First-principles data

rigid-ion Morse (force field) gives alpha-quartz germania (P3₂21) a volume of 16.6 Å³/atom. As measured, it has a volume of 13.53 Å³/atom (diffraction).

PBE+D3(BJ) gives CdSb2 (Pna21) a hole mass (harmonic mean over directions) of 0.364 m_e.

PET-OMAD-S+D3(BJ) (machine-learned potential) predicts that HgZnS₂ (P6₃mc) (+2.25% uniaxial strain along [1-100]) has a volume of 21.6 Å³/atom.

LDA gives HfNbCN (R3m) a density of 11.15 g/cm³, a mean distance to the nearest neighbour of 2.217 Å, a lattice constant a of 3.148 Å, a lattice constant c of 15.49 Å and a mean distance from the Nb site to its 6 nearest neighbours of 2.222 Å.